MoVSTe3 in P3m1, neutral molybdenum vacancy, 24-atom simulation cell
functional: PBE+D3(BJ)
density of states within about 0.4 eV of the Fermi level: 0.594 states/eV per atom
spin polarisation near the Fermi level: -12.45 %
net spin moment of the cell: 2.392 μB
largest spin moment on one atom: 0.563 μB

δ-AuSn in P63/mmc
functional: DFT (PBEsol)
lattice constant a: 4.336 Å
lattice constant c: 5.539 Å
measured: a = 4.35, c = 5.55 Å (NiAs type (B8))

WMo2(11-20) in P-3m1, t_film = 4.5 Å
functional: PET-OMAD-S (machine-learned potential)
surface energy: 3.0 J/m2

V2CSi(11-20) in R-3m, t_film = 8.6 Å
functional: DFT (PBE)
work function: 4.1 eV

MgO(001), t_film = 6.2 Å
functional: r2SCAN meta-GGA
surface energy: 1.1 J/m2
measured: surface energy 1.2 J/m² ((001) face, extrapolated to 0 K, cleavage or contact angle)

InAl3N2As2 in Pm
functional: PET-MAD-S 1.6 (machine-learned potential)
formation energy: -0.5 eV/atom

HfS2, sheet
functional: HSE06@PBE
ionization potential: 7.5 eV

BaAg2S2 in P-3m1
functional: DFT (PBEsol)
lattice constant a: 4.313 Å
lattice constant c: 7.151 Å
density: 6.014 g/cm³
mean distance to the nearest neighbour: 2.714 Å
shortest distance between two atoms: 2.615 Å
measured: a = 4.386, c = 7.194 Å (diffraction)

ordered Hf0.5Zr0.5N in P-6m2, neutral hafnium vacancy, pure-element reservoirs, 36-atom supercell
functional: DFT (PBEsol)
formation energy: 4.3 eV

HfTa2Ge2Si4(001) in C222, t_film = 20.1 Å
functional: optB86b-vdW
density of states within about 0.2 eV of the Fermi level: 0.432 states/eV per atom

1T-PtSe2 in P-3m1, sheet, 1L nanosheet
functional: DFT-LDA
electron affinity: 4.6 eV

hexagonal ZnSe
functional: DFT (PBE)
lattice constant a: 4.046 Å
lattice constant c: 6.644 Å
measured: a = 3.98, c = 6.53 Å (wurtzite)

marcasite-type FeSe2, neutral iron vacancy, 24-atom simulation cell
functional: DFT (PBE)
remark: doubtful
mean outward shift of the defect site's first shell of neighbours: 0.041 Å
largest shift of a host atom: 0.068 Å

InGaPAs in I212121, neutral P-on-Ga antisite, 32-atom cell, from the pure elements
functional: MS2
remark: doubtful: it includes the strain energy of another functional's geometry
formation energy: 2.6 eV

alpha-LiAlO2, neutral oxygen vacancy, 28-atom simulation cell
functional: DFT (PBE)
calculated widest gap near the Fermi level: 4.162 eV
calculated gap between filled and empty levels: 4.162 eV

rock-salt InN in Fm-3m, oxygen replacing nitrogen, 25% O-doped
functional: r2SCAN meta-GGA
density of states within about 0.4 eV of the Fermi level: 0.147 states/eV per atom

InGaSeTe in R3m, sheet, 2 ML
functional: DFT-LDA
cleavage energy: 0.2 J/m2

CoSi in Pnma
functional: DFT-LDA
formation energy: -0.7 eV/atom
measured: CoSi (P213): formation enthalpy -100 kJ/mol (298 K)

Y3InGa3AlN8 in Pm
functional: PET-MAD-S 1.6+D3(BJ) (machine-learned potential)
formation energy: -1.0 eV/atom

CuGaI4 in C2/m, sheet, 1 layer
functional: PBE+D3(BJ)
work function: 5.0 eV

Hf4CN3 in Cmmm, neutral nitrogen vacancy (site 2 of 2), pure-element reservoirs, 32-atom supercell
functional: DFT (PBE)
remark: doubtful
formation energy: 3.2 eV

cubic Ag2O in Pn-3m, (111) surface, 8.1 Å film
functional: PBE+D4
remark: doubtful: it includes the strain energy of another functional's geometry
surface energy: 0.7 J/m2

Co2Cu(100) in I4/mmm, t_film = 3.8 Å
functional: DFT (PBE)
work function: 4.3 eV

Sc2AlN3(001) in Immm, t_film = 18.5 Å
functional: DFT (PBEsol)
electron affinity: 2.8 eV

MnFeNi2(110) in P4/mmm, t_film = 3.7 Å
functional: DFT (PBE)
surface energy: 2.0 J/m2

TaTe2 in R-3m, sheet, 2 ML
functional: PBE+D3(BJ)
density of states within about 0.2 eV of the Fermi level: 0.617 states/eV per atom

Y2Si3N4O3 melilite(100), t_film = 11.5 Å
functional: HSE06@PBE
calculated band gap: 2.9 eV

HfTaSe4, Cl substituting for Se (next to 1 Hf and 2 Ta) in a sheet, 6.25% Cl
functional: DFT (PBE)
height between the outermost atoms: 3.382 Å
mean distance from the doped site to its 3 nearest neighbours: 2.722 Å
change in area per atom: -0.295 %

ordered ReSi0.5Ge0.5(001) in P2_1, t_film = 9.7 Å
functional: r2SCAN meta-GGA
density of states within about 0.2 eV of the Fermi level: 0.642 states/eV per atom

SnGeSTe in R3m
functional: r²SCAN+rVV10
remark: doubtful: it includes the strain energy of another functional's geometry
formation energy: -0.2 eV/atom

Ga2AlAs3 in Pm
functional: HSE06@PBE
calculated band gap: 1.7 eV

WC-type MoN(11-20), t_film = 5.7 Å
functional: DFT-LDA
density of states within about 0.2 eV of the Fermi level: 0.499 states/eV per atom